V2Fe4GeSi (P4/mmm, tetragonal) was studied in r2SCAN, where its volume equals 12 Å³ per atom.

Mn2Co7Ge3 (I4/mmm, tetragonal) was studied in r2SCAN, where its volume equals 12 Å³ per atom.

Within r²SCAN+U, SmBiV2W2O12 (Pc) is found to have a volume of 12 Å³ per atom.

Within r²SCAN+D4, GeTe (Cmc21) is found to have a volume of 28 Å³ per atom. In experiments on GeTe (Fm-3m), the volume is 27.27 Å³/atom (diffraction).

Within r²SCAN+D4, Bi2Ge3Se6 (Cm, monoclinic) is found to have a volume of 26 Å³ per atom.

Within r2SCAN, Li2CuVSe2S2 (Pmm2, orthorhombic) is found to have a volume of 24 Å³ per atom.

Within r2SCAN, LiCaCuGeS4 (Pc, monoclinic) is found to have a volume of 21 Å³ per atom.

Within r2SCAN, Al (P6_3/mmc, hexagonal) is found to have a volume of 16 Å³ per atom. In experiments on Al (Fm-3m), the volume is 16.41 Å³/atom (diffraction).

LaIn14As (P4/mmm, tetragonal) was studied in r²SCAN+rVV10, where its volume equals 26 Å³ per atom.

Within r2SCAN, AlTa3O6 (P6_322, hexagonal) is found to have a volume of 11 Å³ per atom.

Within HSE06, K2BC3F (Pmm2, orthorhombic) is found to have a volume of 14 Å³ per atom.

Within r2SCAN, Ti4Ta4C5N3 (R-3m, rhombohedral) is found to have a volume of 10 Å³ per atom.

Within r2SCAN, Ti3TaFe2NiIrAs4 (Pmm2, orthorhombic) is found to have a volume of 15 Å³ per atom.

Ga5Al7O16 (P6_3/mmc, hexagonal) was studied in r2SCAN, where its volume equals 11 Å³ per atom.

Within r²SCAN+rVV10, Bi2O2Te (I4/mmm, tetragonal) is found to have a volume of 20 Å³ per atom.

Ti2CN (I4_1/amd, tetragonal) was studied in r2SCAN, where its volume equals 10 Å³ per atom.